We ran DFT-HSE06 on Br1 Ca1 I5 In2 Pb1 in P1 and found that its bulk elastic modulus is 15 GPa. We ran DFT-r2SCAN on Na2Li2ZrO4 in C2/m (remark: without LO-TO splitting) and found that its ω_max(Γ) is 632 1/cm. When AlNbO4 in Pnc2 (+1.6% uniaxial strain along [100]) is calculated with SevenNet-0 (machine-learned potential) (remark: without LO-TO splitting), the ω_max(Γ) is 823 1/cm. We ran PET-OMAD-S (machine-learned potential) on merenskyite (palladium ditelluride) and found that its cell volume per atom is 23.7 Å3/atom. When it is measured, the volume is 23.90 Å³/atom (113 K, diffraction). We ran SevenNet-l3i5+D3(BJ) (machine-learned potential) on SrMg2Bi2 intermetallic in I4/mmm (+1% biaxial strain in the (001) plane) and found that its cell volume per atom is 30.9 Å3/atom. We ran MACE-MPA-0 (machine-learned potential) on the calcium copper tin nitride Ca2CuSnN in P4/mmm and found that its E_f is -0.49 eV per atom. When Al1 B2 Hf4 Te1 in P-6m2 is calculated with DFT (LDA), the DOS near E_F (about ±0.2 eV) is 0.539 states/eV per atom. When the potassium cobalt oxide KCoO2 in P4/nmm (+2% biaxial strain in the (001) plane) is calculated with DFT-HSE06 (remark: not the ground state), the highest spin magnetic moment among all atomic sites is 2.914 μ_B, the strain energy is 6.643 meV/atom and the average in-plane normal stress (+ tensile, − compressive) is 3.602 GPa.